DFT results

* molybdenum disilicide (I4/mmm), C11b structure, uniaxial compression along [001], all other stress components relaxed: DFT-r2SCAN (remark: past the first instability in r2SCAN) stiffness of the softest long-wavelength acoustic mode at 18% compressive strain 27.6 GPa, stiffness of the softest long-wavelength acoustic mode at 20% compressive strain -53.1 GPa, stiffness of the softest long-wavelength acoustic mode at 30% compressive strain -298.6 GPa
* gaseous Ti(NMe2)2(OH)2⁻, doublet, anion of: bis(dimethylamido)dihydroxotitanium: ωB97X-D3(BJ) Ti–N distance (center to ligand) 1.985 Å, Ti–O distance (center to ligand) 1.937 Å, ∠N–Ti–N 106 degrees, smallest angle between Ti–N and Ti–O bonds at the same Ti atom 108 degrees, widest N–Ti–O angle 112 degrees, ∠O–Ti–O 111 degrees
* SiO₂(101) (α-cristobalite) terminated by 2.4 OH and 2.4 trimethylsilyloxy groups per nm², band of the O-H stretch of weakly hydrogen-bonded OH bonded to Si (one mode per cell), in-plane cell area of 1.6 nm²: rev-vdW-DF2 (remark: not checked against measurements; one of several forms of this termination) IIR per cell (E ⊥ surface) 19 km/mol
* gaseous Si(nPr)F3, name: trifluoro(propyl)silane: ωB97M-V without VV10//ωB97X-D3(BJ) (remark: not checked against measurements) rotationally averaged electronic polarisability in the static limit 8.98 Å³
* clean Pt(111), one impact of a neutral 6.8 eV Xe atom, polar angle of incidence 45°, impact parameters of 0.88 Å and 1.29 Å with respect to two first-layer Pt atoms, surface temperature 0 K, depth counted downward from the top host atom: r2SCAN molecular dynamics (remark: one trajectory, not a mean) distance between the projectile and the closest atom at time 119.5 fs 2.14 Å, distance between the projectile and the closest atom at time 143 fs 2.46 Å, distance between the projectile and the closest atom at time 202.8 fs 3.42 Å, distance between the projectile and the closest atom at time 232.1 fs 3.62 Å, distance between the projectile and the closest atom at time 261.4 fs 3.93 Å, distance between the projectile and the closest atom at time 320.4 fs 4.79 Å
* the gas-phase reaction NbCl4(NEtMe) → NbCl4 + NEtMe: ωB97M-V//PBE0-D3(BJ) (remark: not checked against measurements; unsure, as CCSD(T) disagrees) ΔH_diss(298 K) of the bond 231.0 kJ mol⁻¹, ΔGr at 298 K and 1 bar 174 kJ mol⁻¹, ΔGr at 500 K and 1 bar 135 kJ mol⁻¹, ΔGr at 700 K and 1 bar 97 kJ mol⁻¹
* reaction Ru(chd)(CO)2* → Ru(chd)(CO)* + CO* on Ru/Si-terminated CsCl-type RuSi(110), chd: 1,3-cyclohexadiene: harmonic transition-state theory on r2SCAN+rVV10//rev-vdW-DF2 (remark: the same calculation in rev-vdW-DF2 missed its lab check on barriers) log10 kf(200 °C) in s⁻¹ 10.6, log10 kf(300 °C) in s⁻¹ 10.9, log10 kf(400 °C) in s⁻¹ 11.1, log10 of the backward rate constant in site⁻¹ s⁻¹ at 300 °C and unit coverages 6.6
* amorphous In-Ga-Zn oxide (In:Ga:Zn = 2:1:1), Zn atom (bonded to 4 O; 3.62 Å from the defect) at an O vacancy (charge 0; the missing O was bonded to 1 In and 2 Ga; nearest metals In at 1.5 Å, Ga at 1.7 Å, Ga at 2.8 Å, Zn at 3.2 Å and Zn at 3.3 Å): DFT-r2SCAN (remark: such values missed their lab check; a learned potential made the glass) C_Q(⁶⁷Zn) -22.6 MHz, quadrupolar asymmetry parameter ηQ 0.74
* corundum (alumina), lithium dopant on an aluminum site (LiAl), charge state -2, free-carrier scattering neglected, defect concentration 1 × 10²⁰ cm⁻³, directionally averaged: PBEsol (partly with r2SCAN force constants) + T-matrix and Boltzmann transport (remark: the same calculation in r2SCAN missed its lab check on dopants that give free carriers; the defect's scattering is probably a little low) phonon thermal conductivity at room temperature with defect-induced force-constant changes but no mass difference 30.6 W m⁻¹ K⁻¹
* hydroxylated monoclinic HfO₂ (1̄11) facet with 2.3 terminal OH and 2.3 μ-OH groups per nm², C atom (in C8H11O2Si; bonded to H and 2 C; one of 5 alike) of the adsorbed product of the step O-H* + SiPh(OMe)3 → O-SiPh(OMe)2* + MeOH, at a coverage of 0.76/nm²: r2SCAN+rVV10 (remark: the product may have lower forms) C–H bond length 1.08 Å, d(C–C) 1.39 Å, height h above the top non-H atom of the adsorbate-free slab 4.4 Å
* the aqueous equilibrium [SiO(C6H4O2)(OH)2]²⁻ + C6H6O2 ⇌ [Si(C6H4O2)2(OH)2]²⁻ + H2O, ligand, in any protonation state: catecholate: PBE0-D3(BJ)/SMD//B3LYP-D4 with no outer waters (remark: not checked against measurements, and ωB97M-V/SMD's mean absolute error on binding constants is 8.1 log units) log_10 K (25 °C) 10.2
* C₉₆H₅₄ model of a-C:H at 36 at% H, one H2O molecule, at the diffusion bottleneck of one model cell, within a ring of 17 carbon atoms, centred 1.56 Å from the nearest atom of the undistorted glass, with a closest contact of 1.92 Å between O and H: PBE0-D3(BJ) on r2SCAN+rVV10 geometries (remark: not checked against measurements; the glass is a bond-switching model; for the intact gas, which may also react with the glass) overall permeation barrier along the optimal minimum-energy path (MEP) through the glass, referenced to the isolated gas species 1.12 eV, overall diffusion barrier along the optimal minimum-energy path (MEP) through the glass, referenced to the lowest-energy site 1.58 eV
* amorphous InGaZnO₄ (a-InGaZnO₄), O atom (bonded to 1 In and 2 Ga; 3.16 Å from the defect) at an O vacancy holding one H (charge -1; as H on metal; the missing O was bonded to 3 In and 1 Ga; nearest metals In at 2.1 Å, In at 2.3 Å, Ga at 2.4 Å, In at 2.6 Å and Ga at 3.7 Å): HSE06 on r2SCAN geometries (remark: such values missed their lab check; a learned potential made the glass; metals trap two of the electrons, and in HSE06 such forms are almost never as stable as charge +1) electric quadrupole coupling constant C_Q of the O-17 nucleus 5.78 MHz
* breakup of free GeH₂(AsH₃)⁺ into the AsH₃⁺ fragment ion and its neutral partner GeH₂: ωB97M-V//ωB97X-D3(BJ) (remark: not checked against measurements) dissociation energy at 0 K 2.66 eV
* oxygen vacancy (V_O) close to the interface between amorphous HfO₂ and amorphous In₃GaZn₂O₈, within a-HfO₂, 3.3 Å beyond interface 1, first shell of 4 Hf: DFT-r2SCAN (remark: one site in one model; shallow levels aren't counted; a nearby site is lower; a lower state of another sort isn't counted; includes a wider rearrangement of the stack; a lower structure may be missing) thermodynamically stable charge state for all Fermi levels in the gap of amorphous In₃GaZn₂O₈ 2 e
* polar orthorhombic (Pca21) Hf0.5Zr0.5O2 with Mn on 6.25% of the cation sites and compensating vacancies on 3.12% of the O sites, stress-free, one quasi-random Hf15Zr15Mn2O62 cell, uniform polarization reversal with oxygen crossing the cation planes, through Pbcm: r2SCAN+rVV10 mean anion travel with respect to the cation sublattice 0.697 Å, path-averaged effective charge of an anion -1.99 e
* non-crystalline In–Ga–Zn oxide with [In]:[Ga]:[Zn] = 3:1:2, O atom (bonded to 2 In and 1 Ga; to 3 In and 1 Ga without the defect; 3.64 Å from the defect) at an O vacancy (charge 0; the missing O was bonded to 3 In; nearest metals In at 1.3 Å, In at 1.9 Å, In at 2.6 Å, In at 3.6 Å and Zn at 3.8 Å): LAK on r2SCAN geometries (remark: such values missed their lab check; a learned potential made the glass) electric quadrupole coupling constant C_Q of the O-17 nucleus 3.27 MHz
* gaseous tetrachlorooxomolybdenum (MoOCl4), Mo atom (bonded to O and 4 Cl), free molecule: PBEsol ΔSCF on r2SCAN+rVV10 geometries (remark: its lab check passed, but lacked some of these elements; its calibration, in a metal, may not carry over; functionals disagree widely; less sure for a transition metal in a compound) Mo 3d5/2 binding energy (referenced to the vacuum level, calibrated to one measured line) 239.53 eV
* SiCl₃F* dissociation to SiCl₃* + F* on the NiSi(111) surface exposing both Ni and Si: harmonic transition-state theory on r2SCAN+rVV10//rev-vdW-DF2 (remark: the same calculation in rev-vdW-DF2 missed its lab check on barriers; the path may rise further; only an estimate, as no saddle converged) log10 kf(200 °C) in s⁻¹ 0.7, log10 kf(300 °C) in s⁻¹ 2.7, log10 kf(400 °C) in s⁻¹ 4.1, log10 of the backward rate constant in site⁻¹ s⁻¹ at 300 °C and unit coverages -9.3, log10 of the probability of reaction per surface impingement from the gas at 300 °C -10.1
* non-crystalline In–Ga–Zn oxide with [In]:[Ga]:[Zn] = 1:1:4, In atom (bonded to 6 O; 2.79 Å from the defect) at interstitial H (charge +1; as a hydroxyl; nearest metals Zn at 2.5 Å, In at 2.6 Å, Ga at 2.7 Å, In at 2.8 Å and Zn at 2.9 Å): DFT-r2SCAN (remark: such values missed their lab check, which had only other elements; a learned potential made the glass; the sign means little, as η is near 1) quadrupole coupling constant C_Q of ¹¹⁵In 159 MHz, quadrupolar asymmetry parameter ηQ 0.99
* iridium monosilicide(100) (Pnma), outer planes as cut: Ir2/Si/Si/Ir2 at depths of 0.0/1.0/1.8/2.8 Å, axes: 5.6 × 3.3 × 6.3 Å: rev-vdW-DF2 (remark: not checked against measurements) WF 5.3 eV; vs expt.: IrSi (Pnma): work function 5.08 eV (photoemission in UHV)
* gas-phase dissociation SiCl2(SMe2)⁺ → SiCl(SMe2) + Cl⁺: ωB97M-V//ωB97X-D3(BJ) (remark: not checked against measurements) dissociation energy at 0 K 9.69 eV
* non-crystalline In–Ga–Zn oxide with [In]:[Ga]:[Zn] = 1:3:2, O atom (bonded to 2 In and 1 Ga; 2.91 Å from the defect) at interstitial H (charge +1; as a hydroxyl; nearest metals Ga at 2.4 Å, In at 2.7 Å, In at 2.7 Å, Ga at 3.0 Å and Zn at 3.3 Å): HSE06 on r2SCAN geometries (remark: such values missed their lab check; a learned potential made the glass) electric quadrupole coupling constant C_Q of the O-17 nucleus 5.34 MHz
* β-Si₃N₄(0001) slab capped with 6.0 NH₂/nm² and 6.0 NH/nm², etch step (*N)2(*NH)Si(OCH3) + HF(g) + H2O(g) → (*N)2(*NH)SiF + CH3OH(g) + H2O(g) (HF replacing OCH3, with H2O as the proton's relay), simulation cell of 1.50 nm²: transition-state theory on HSE06-D3(BJ)//r2SCAN+rVV10 with a ωB97M-V cluster correction (remark: r2SCAN+rVV10 missed its lab check on barriers; a lower path may exist) log10(k/s⁻¹) for barrier crossing from the adsorbed state at 25 °C -17.7, log10(k/s⁻¹) for barrier crossing from the adsorbed state at 250 °C -5.1, log10(k/s⁻¹) for barrier crossing from the adsorbed state at 600 °C 1.6
* two-atom system of uncharged Zr and Mo in free space, positive sign corresponds to δ+ on Mo, lowest electronic state obtained: scalar-relativistic r2SCAN μ at 0.7 Å separation 0.27 D, μ at 0.8 Å separation -0.10 D, μ at 0.9 Å separation -0.16 D, μ at 1 Å separation 0.15 D, μ at 1.1 Å separation 0.22 D, μ at 1.2 Å separation 0.07 D
* gas-phase negative ion formation via e⁻ + OsO₂Cl → OsO₂ + Cl⁻: CCSD(T)//ωB97X-D3(BJ) (remark: not checked against measurements; some of this molecule's thresholds have a large triples correction) thermochemical threshold at 0 K 0.53 eV
* gaseous RuCl2(CO)2⁺, doublet, cation of: dicarbonyldichlororuthenium: ωB97X-D3(BJ) (remark: a ground state's spin is unsure) Ru–Cl distance (center to ligand) 2.204 Å, Ru–C distance (center to ligand) 1.875 Å, ∠C–Ru–C 86 degrees, C–Ru–Cl interatomic angle 96 degrees, ∠Cl–Ru–Cl 162 degrees
* a free-standing (011) film of 8 cation layers cut from monoclinic (P21/c) ZrO2, with 3 HCl taken up on each face per 38 Å² cell: r2SCAN+rVV10 (remark: not checked against measurements) cation-plane spacing d(1–2), numbered from the outermost plane, mean of top and bottom 1.641 Å, cation-plane spacing d(2–3), numbered from the outermost plane, mean of top and bottom 2.091 Å, cation-plane spacing d(3–4), numbered from the outermost plane, mean of top and bottom 1.601 Å, cation-plane spacing d(4–5), numbered from the outermost plane, mean of top and bottom 2.135 Å
* gas-phase DEA channel Te(SiH₃)Cl + e⁻ → TeCl + SiH₃⁻: r2SCAN-D4//ωB97X-D3(BJ) (remark: not checked against measurements) thermochemical threshold at 0 K 1.11 eV
* Hf(OH)₃–OHf(OH)₃ + H2O (aqueous Hf–O cleavage assisted by NH₃, HfO₂ cluster model), reactants plus 3 explicit H2O, etchant conc. 1 M, hydrolysis route: LC-ωPBE-D3(BJ)/SMD//B3LYP-D4 (remark: this method missed its lab check; includes the metal's uptake of water; the metal may hold too few waters; forms with a further bridge, which can be much lower, were left out) complexation free energy at 25 °C (reactant complex minus separated reactants) -129.1 kJ mol⁻¹, ΔG‡ (Hf–O cleavage, 25 °C, vs. separated reactants) -70.2 kJ mol⁻¹, G_rel of the product complex (25 °C, reference: infinitely separated reactants) -74.1 kJ mol⁻¹
* Mn at the Σ7 (321)[-111] symmetric tilt grain boundary in fcc Cu, one solute atom per 0.96 nm²: RPBE (remark: the same calculation in r2SCAN missed its lab check) segregation energy at the preferred site with respect to the substitutional position in bulk Cu (negative = exothermic) -0.24 eV
* antimonselite (antimony selenide), phosphorus dopant on an antimony site (PSb), 4c Wyckoff site, 6 Se neighbors, mean distance 2.95 Å: DFT-HSE06 nearest-neighbour distance dNN of P (neighbour: Se), charge +2 2.28 Å, P off-site displacement, q = +2 0.93 Å, nearest-neighbour distance dNN of P (neighbour: Se), charge 0 2.29 Å, P off-site displacement, q = 0 0.39 Å, nearest-neighbour distance dNN of P (neighbour: Se), charge -2 2.29 Å, P off-site displacement, q = -2 1.34 Å